SevenNet-l3i5 (machine-learned potential) predicts that La₂TiZnTa₂O₂ [P-4m2] has a formation energy of -0.70 eV per atom.

DFT-PBEsol predicts that chromium titanium aluminium carbide (TiCr₂AlC₂) [P6₃/mmc] (external pressure of 10 GPa) has a lattice constant a of 2.830 Å, a lattice constant c of 17.44 Å, a density of 5.571 g/cm³, a mean distance to the nearest neighbour of 2.069 Å, a shortest distance from Al to its first shell of neighbours of 2.599 Å and a longest distance from Al to its first shell of neighbours of 2.830 Å. In experiments on TiCr2AlC2 (P63/mmc) at ambient pressure, the density is 5.04 g/cm³ (ceramic). In experiments on TiCr2AlC2 (P63/mmc) at ambient pressure, a = 2.926, c = 17.867 Å (295 K, powder X-ray diffraction).

DFT (r2SCAN) gives GeSiO4 [Fdd2] (+3% uniaxial strain along [001], other dimensions held) a calculated band gap of 4.90 eV.

r²SCAN+D3(BJ)-ATM+SOC gives C₁₂H₁₀As₂Te₂ [P1] a mean electron effective mass of 2.28 electron masses.

hybrid DFT (HSE06) gives Hf₃ScBi₂As₂ [P3m1] a volume of 22.5 Å³ per atom.

DFT (r2SCAN) predicts that Ni₃Sn [P6₃/mmc] (-1% strain applied along the [0001] axis) has an energy relative to the unstrained cell of 1.070 meV/atom and a uniaxial stress, positive in tension of -2.652 GPa.

DFT-PBEsol gives Ti3FeTe6 [R-3] (remark: without LO-TO splitting) a highest zone-center phonon frequency of 275 cm⁻¹.

DFT-PBEsol gives MnFe₆Co [P4/mmm] (-0.75% strain applied along the [001] axis) a volume of 10.8 Å³ per atom.

SOGGA predicts that Ba₄RhAu [C2/m] has a volume of 42.3 Å³ per atom.

DFT (LDA) gives Cu₂MnGa [Fm-3m] a net magnetic moment of 0.87 μB per atom.

DFT (r2SCAN) predicts that Cr₃Ru [Pm-3n] (cell parameters taken from Cr₃Co) has a largest spin moment on one atom of 0.000 μB, a Poisson's ratio (Hill average) of 0.343, a longitudinal speed of sound in a polycrystal of 7.816 km/s, a transverse speed of sound in a polycrystal of 3.817 km/s and an elastic Debye temperature of 570.7 K.

hybrid DFT (HSE06) gives SrAg₂GeS₃Se [P2₁] a formation energy of -0.83 eV per atom.

MACE-MPA-0 (machine-learned potential) gives HgCd₂S₂Se [P3m1] a bulk modulus of 46 GPa.

HSE12 gives YTi₂Ir₂ [I4/mmm] a density of states within about 0.2 eV of the Fermi level of 0.677 states/eV per atom.

DFT (r2SCAN) predicts that Y3CuS6 [P-1] has a formation energy of -1.78 eV per atom.

vdW-DF-cx predicts that hafnium(III) nitride (HfN) [P6₃/mmc] (relaxed from the NiAs structure type) has a calculated band gap of 0.00 eV. As measured, HfN (Fm-3m) has a band gap of 0 eV (a metal, no gap).